Zn2GeSiN4 in Pc, -1.5% uniaxial strain along [001]
functional: PBE
cell length a: 5.147 Å
length of lattice vector b: 5.415 Å
cell parameter along the c axis: 8.089 Å
calculated density: 5.396 g/cc
mean nearest-neighbor separation: 1.841 Å
minimum first-shell coordination distance d_min of N: 1.748 Å

CaGe2 in P63mc
functional: PBEsol
cell length a: 3.993 Å
cell parameter along the c axis: 10.04 Å
calculated density: 4.438 g/cc
mean nearest-neighbor separation: 2.684 Å
minimum first-shell coordination distance d_min of Ge: 2.542 Å
largest Ge–ligand distance in the first coordination shell: 2.542 Å

PtNiSi2 in Pmn21, orthorhombic, external pressure of 3 GPa
functional: PBEsol
cell length a: 3.478 Å
length of lattice vector b: 5.313 Å
cell parameter along the c axis: 5.722 Å
calculated density: 9.735 g/cc
mean nearest-neighbor separation: 2.333 Å
minimum first-shell coordination distance d_min of Si: 2.332 Å

ReMn5Pt2 in Amm2, orthorhombic, uniaxially strained by -1.6% along [001]
functional: PBEsol
cell length a: 4.087 Å
length of lattice vector b: 5.300 Å
cell parameter along the c axis: 8.854 Å
calculated density: 14.74 g/cc
mean nearest-neighbor separation: 2.420 Å
minimum first-shell coordination distance d_min of Pt: 2.509 Å

AgAl3 in Pm-3m, cubic
functional: PBE
cell length a: 4.077 Å
calculated density: 4.625 g/cc
mean nearest-neighbor separation: 2.883 Å

FeCoNi in P3m1, trigonal, biaxially strained by +1% in the (0001) plane
functional: PBE
cell length a: 2.524 Å
cell parameter along the c axis: 6.153 Å
calculated density: 8.486 g/cc
mean nearest-neighbor separation: 2.506 Å
minimum first-shell coordination distance d_min of Ni: 2.503 Å
largest Ni–ligand distance in the first coordination shell: 2.524 Å

PbMgCdSn2S5 in Fmm2, orthorhombic, I4mm ordering, 40% unlike pairs
functional: PBE
cell length a: 5.758 Å
length of lattice vector b: 5.780 Å
cell parameter along the c axis: 28.32 Å
calculated density: 5.227 g/cc
mean nearest-neighbor separation: 2.679 Å

Ga3B3N5As in Cm, monoclinic, uniaxially strained by +2.4% along [100]
functional: PBEsol
cell length a: 13.38 Å
length of lattice vector b: 2.973 Å
cell parameter along the c axis: 7.003 Å
calculated density: 4.761 g/cc
mean nearest-neighbor separation: 1.645 Å
minimum first-shell coordination distance d_min of N: 1.382 Å

Mg2TiGeO6 in R3, rhombohedral
functional: PBE
cell length a: 5.063 Å
cell parameter along the c axis: 13.92 Å
calculated density: 4.274 g/cc
mean nearest-neighbor separation: 1.918 Å
minimum first-shell coordination distance d_min of Mg: 2.053 Å
largest Mg–ligand distance in the first coordination shell: 2.196 Å

PtNi7Si4 in P-3m1, trigonal, external pressure of 5 GPa
functional: PBE
cell length a: 3.909 Å
cell parameter along the c axis: 10.16 Å
calculated density: 8.868 g/cc
mean nearest-neighbor separation: 2.337 Å
⟨d_NN⟩ (Pt site, 14-fold coordination): 2.661 Å

AgP2 in P21/c, monoclinic, biaxially strained by +2% in the (001) plane
functional: PBEsol
cell length a: 6.263 Å
length of lattice vector b: 5.121 Å
cell parameter along the c axis: 7.665 Å
calculated density: 5.061 g/cc
mean nearest-neighbor separation: 2.293 Å
minimum first-shell coordination distance d_min of Ag: 2.474 Å
measured: AgP2 (P21/c): a = 6.217, b = 5.059, c = 7.806 Å (on the paper's own axes); unstrained AgP2 (P21/c): density 5.01 g/cm³

Ta2PbSiGe4 in P-42m, -2% biaxial strain in the (001) plane
functional: PBE
cell length a: 5.873 Å
cell parameter along the c axis: 6.114 Å
calculated density: 6.989 g/cc
mean nearest-neighbor separation: 2.511 Å
minimum first-shell coordination distance d_min of Pb: 2.821 Å
largest Pb–ligand distance in the first coordination shell: 2.821 Å

KNaF2 in R-3m
functional: PBEsol
cell length a: 3.495 Å
cell parameter along the c axis: 17.41 Å
calculated density: 2.707 g/cc
mean nearest-neighbor separation: 2.439 Å

TiMn2 in P63/mmc, hexagonal, biaxially strained by -1.2% in the (0001) plane
functional: PBE
cell length a: 4.680 Å
cell parameter along the c axis: 7.920 Å
calculated density: 6.975 g/cc
mean nearest-neighbor separation: 2.452 Å
minimum first-shell coordination distance d_min of Mn: 2.265 Å
largest Mn–ligand distance in the first coordination shell: 2.422 Å
measured: unstrained TiMn2 (P63/mmc): a = 4.833, c = 7.938 Å (diffraction)

MgZn5O6 in P-3m1, trigonal, uniaxially strained by -2% along [11-20]
functional: PBE
cell length a: 3.062 Å
cell parameter along the c axis: 15.04 Å
calculated density: 6.172 g/cc
mean nearest-neighbor separation: 2.138 Å
minimum first-shell coordination distance d_min of O: 2.110 Å
largest O–ligand distance in the first coordination shell: 2.218 Å

Ba2ZrTiO6 in Fm-3m, cubic, external pressure of 5 GPa
functional: PBE
cell length a: 8.155 Å
calculated density: 6.242 g/cc
mean nearest-neighbor separation: 2.172 Å

CrSi2 in P6422
functional: PBE
cell length a: 4.413 Å
cell parameter along the c axis: 6.372 Å
calculated density: 5.014 g/cc
mean nearest-neighbor separation: 2.476 Å
measured: a = 4.42, c = 6.35 Å (C40), density 4.99 g/cm³ (298 K, X-ray density)

CoCu2Au3In6 in P2/m
functional: PBE
cell length a: 5.474 Å
length of lattice vector b: 9.341 Å
cell parameter along the c axis: 5.618 Å
calculated density: 9.608 g/cc
mean nearest-neighbor separation: 2.732 Å
lattice parameter β (conventional cell): 118.1 deg

Ag2Cu3AuSn2 in Pm, monoclinic, biaxially strained by -0.5% in the (001) plane
functional: LDA
cell length a: 4.926 Å
length of lattice vector b: 4.435 Å
cell parameter along the c axis: 5.710 Å
calculated density: 11.19 g/cc
mean nearest-neighbor separation: 2.718 Å
minimum first-shell coordination distance d_min of Cu: 2.668 Å

Hf3ZrO8 in Amm2, orthorhombic
functional: PBEsol
cell length a: 3.572 Å
length of lattice vector b: 7.143 Å
cell parameter along the c axis: 10.29 Å
calculated density: 9.542 g/cc
mean nearest-neighbor separation: 2.073 Å
minimum first-shell coordination distance d_min of Zr: 2.073 Å

HfSnS2Se2 in P2/m, monoclinic, biaxially strained by -1.5% in the (100) plane
functional: PBE+D3(BJ)
cell length a: 6.040 Å
length of lattice vector b: 3.645 Å
cell parameter along the c axis: 6.370 Å
calculated density: 6.152 g/cc
mean nearest-neighbor separation: 2.592 Å
minimum first-shell coordination distance d_min of Sn: 2.579 Å

Sr3Ti4V2O15 in P1, triclinic
functional: PBE+U
cell length a: 3.862 Å
length of lattice vector b: 8.651 Å
cell parameter along the c axis: 9.460 Å

TiVSi4 in F222, orthorhombic, biaxially strained by -2% in the (100) plane
functional: r²SCAN
cell length a: 4.696 Å
length of lattice vector b: 7.929 Å
cell parameter along the c axis: 8.238 Å
calculated density: 4.572 g/cc
mean nearest-neighbor separation: 2.453 Å
minimum first-shell coordination distance d_min of Si: 2.445 Å

In2Ga3AlP6 in Cm, monoclinic, uniaxially strained by +3% along [010]
functional: PBEsol
cell length a: 14.59 Å
length of lattice vector b: 4.052 Å
cell parameter along the c axis: 9.352 Å
calculated density: 4.074 g/cc
mean nearest-neighbor separation: 2.391 Å
minimum first-shell coordination distance d_min of In: 2.523 Å

alpha-quartz GeO2, biaxially strained by +1.2% in the (0001) plane
functional: PBE
cell length a: 5.149 Å
cell parameter along the c axis: 5.731 Å
calculated density: 3.961 g/cc
mean nearest-neighbor separation: 1.766 Å
minimum first-shell coordination distance d_min of O: 1.766 Å
largest O–ligand distance in the first coordination shell: 1.771 Å
measured: unstrained GeO2 (hexagonal, P3121): a = 4.986, c = 5.647 Å; unstrained GeO2 (hexagonal, α-quartz type, P3121): density 4.228 g/cm³

NaLiCu2Se2 in P4mm, +3% uniaxial strain along [001]
functional: PBEsol
cell length a: 3.889 Å
cell parameter along the c axis: 6.982 Å
calculated density: 4.952 g/cc
mean nearest-neighbor separation: 2.607 Å
minimum first-shell coordination distance d_min of Li: 2.770 Å
average strain perpendicular to the loading direction: -0.625 %

NaLiSb2F12 in R-3m, rhombohedral
functional: PBE
cell length a: 5.752 Å
cell parameter along the c axis: 28.97 Å
calculated density: 3.010 g/cc
mean nearest-neighbor separation: 1.951 Å
minimum first-shell coordination distance d_min of Na: 2.294 Å
largest Na–ligand distance in the first coordination shell: 2.294 Å

Ta2W3S5Se5 in Cm, monoclinic
functional: PBE+D3(BJ)
cell length a: 12.44 Å
length of lattice vector b: 3.280 Å
cell parameter along the c axis: 14.71 Å
calculated density: 8.497 g/cc
mean nearest-neighbor separation: 2.463 Å
lattice parameter β (conventional cell): 107.1 deg

ε-InSe
functional: PBE+D3(BJ)
cell length a: 4.038 Å
cell parameter along the c axis: 16.61 Å
calculated density: 5.487 g/cc
mean nearest-neighbor separation: 2.662 Å
minimum first-shell coordination distance d_min of In: 2.662 Å
largest In–ligand distance in the first coordination shell: 2.794 Å
measured: a = 4.005, c = 16.64 Å (X-ray diffraction); InSe (phase not stated): density 5.55 g/cm³

Ba2ScTaO6 in P4/mmm, tetragonal, biaxially strained by +0.5% in the (110) plane
functional: PBE
cell length a: 4.143 Å
cell parameter along the c axis: 8.465 Å
calculated density: 6.817 g/cc
mean nearest-neighbor separation: 2.194 Å
minimum first-shell coordination distance d_min of O: 1.968 Å
largest O–ligand distance in the first coordination shell: 2.072 Å

InGaPAs in P3m1, trigonal, biaxially strained by +1% in the (11-20) plane
functional: PBEsol
cell length a: 4.092 Å
cell parameter along the c axis: 6.771 Å
calculated density: 4.952 g/cc
mean nearest-neighbor separation: 2.441 Å
minimum first-shell coordination distance d_min of As: 2.487 Å
largest As–ligand distance in the first coordination shell: 2.654 Å

Ga4NPAs2 in R3m, rhombohedral
functional: PBE
cell length a: 3.834 Å
cell parameter along the c axis: 37.62 Å
calculated density: 4.928 g/cc
mean nearest-neighbor separation: 2.268 Å